First-principles data

PET-OMat-S (machine-learned potential) predicts that Ru₃Co₆Cu₅ (P3m1, trigonal) has a volume of 12.0 Å³/atom.
DFT (r2SCAN) gives rutile tin dioxide a volume of 12.1 Å³/atom. In the lab, it shows a volume of 11.92 Å³/atom (diffraction).